Simulation summary

At the PBE+U level, Li2Mn3AsO8 (C2/m) shows a volume per atom of 10.8 Å3/atom.
At the LDA (VWN) level, a sheet of ReMoSe4 shows a DOS within ~0.2 eV of E<sub>F</sub> of 0.475 states/eV per atom.
At the r2SCAN meta-GGA level, TlLi (Fd-3m, #227) (in the LiCd lattice) shows a calculated energy band gap of 0.00 eV.
According to GGA-PBEsol, Ti<sub>2</sub>Mo<sub>2</sub>Si<sub>3</sub>Ge (Pm, #6) has a volume per atom of 14.8 Å3/atom.
At the DFT-LDA level, HfTi2VO8 (P2) (-2% uniaxial strain along [010]) shows a d<sub>max</sub> from V to its first coordination shell of 1.930 Å and an avg. transverse strain ε<sub>T</sub> of 0.883 %.
When CrO2 (P42/mnm) is measured, the saturation moment per atom is 0.667 μB (tetragonal, low temperature). According to GGA-PBEsol, rutile CrO2 (P42/mnm) has a magnetic moment of 0.67 Bohr magnetons per atom.
At the PET-OMAD-S (machine-learned potential) level, In2GaP3 (Cm) (-0.5% biaxial strain in the (001) plane) shows an E<sub>strained</sub> − E<sub>unstrained</sub> of 0.535 meV/atom and an average in-plane normal stress (+ tensile, − compressive) of -0.720 GPa.
According to GGA-PBE, AlGaSb<sub>2</sub> (Cm, #8) ((001) plane strained biaxially by -1%) has a DOS within ~0.2 eV of E<sub>F</sub> of 0.406 states/eV per atom, an E<sub>strained</sub> − E<sub>unstrained</sub> of 1.649 meV/atom and an average in-plane normal stress (+ tensile, − compressive) of -1.112 GPa.
According to r2SCAN meta-GGA, an isolated sheet of WSSe (both in-plane lattice constants changed by +1%) has a frequency of the lowest Γ-point optical mode (negative values denote imaginary frequencies) of 201.4 cm-1.
At the GGA-PBE level, ZnCdSSe (Pm) (-2% uniaxial strain along [010]) shows a CBM effective mass of 0.10 m_0.
According to r2SCAN+D3(BJ), Mo<sub>4</sub>Se<sub>3</sub>Te<sub>5</sub> (Pm, #6) (at 2 GPa) has a d<sub>max</sub> from Se to its first coordination shell of 2.660 Å and a ΔV/V<sub>0</sub> of -4.286 %.
At the GGA-PBE level, Ni<sub>2</sub>IrSi<sub>6</sub> (Immm, #71) (in the CoNi<sub>2</sub>Si<sub>6</sub> lattice) shows a DOS within ~0.2 eV of E<sub>F</sub> of 0.145 states/eV per atom.
According to GGA-PBE, YCaBaAsO<sub>6</sub> (F-43m, #216) has a volume per atom of 13.6 Å3/atom.
At the r2SCAN meta-GGA level, AlYIn<sub>2</sub>N<sub>4</sub> (Fmm2, #42) shows a total-energy difference E − E(ordered I-4) of -16.44 meV/atom.
According to PBE+D3(BJ), In4Te2SeS (P3m1) (-3% biaxial strain in the (0001) plane, other dimensions held) has an E<sub>strained</sub> − E<sub>unstrained</sub> of 14.36 meV/atom and an average in-plane normal stress (+ tensile, − compressive) of -2.587 GPa.
Measurements on MnSe (P63mc) at ambient pressure find a volume of 24.70 Å³/atom (diffraction). At the GGA-PBE level, MnSe (R-3m, #166) (at 2 GPa) shows a volume per atom of 19.1 Å3/atom.